{"compound": "CaGa2Si2", "space_group": "P-3m1", "method": "DFT-r2SCAN", "E_form [eV per atom]": -0.27}
{"compound": "ScAg2Zn3", "space_group": "P6/mmm", "method": "PET-MAD-S 1.6 (machine-learned potential)", "remark": "without LO-TO splitting", "ω_max(Γ) [cm⁻¹]": 263}
{"compound": "Ba2MgS2Br2", "space_group": "I4/mmm", "system": "-2% biaxial strain parallel to (100)", "method": "PET-OMat-S (machine-learned potential)", "mean atomic volume [Å³ per atom]": 29.3}
{"compound": "Ca3SiO", "space_group": "Imma", "system": "-1.2% [010] uniaxial strain", "experiment": "unstrained Ca3SiO (Imma): band gap 0.87 eV (powder, diffuse reflectance)", "method": "r2SCAN+D4", "calculated direct gap E_g,dir [eV]": 0.182}
{"compound": "NiNb2O6", "space_group": "C2/m", "method": "WC", "remark": "doubtful", "hole effective mass m_h* harmonically averaged over directions [m_0]": 1.343}
{"compound": "AuAsO2", "space_group": "P21/m", "method": "DFT-PBEsol", "hole effective mass m_h* harmonically averaged over directions [m_0]": 0.973, "polycrystalline shear modulus in the Voigt-Reuss-Hill approximation [GPa]": 17.07, "Young's modulus (Voigt–Reuss–Hill average) [GPa]": 44.74, "highest zone-center phonon frequency of the computed cell [cm⁻¹]": 637.5, "VRH Poisson's ratio": 0.311, "polycrystalline longitudinal sound velocity [km/s]": 2.669}
{"compound": "Ta3TiMo2", "space_group": "P4/mmm", "method": "EAM (force field)", "bulk modulus K [GPa]": 188}
{"compound": "FeGeN2", "space_group": "P6_3/mmc", "method": "DFT-PBEsol", "mean atomic volume [Å³ per atom]": 10.0}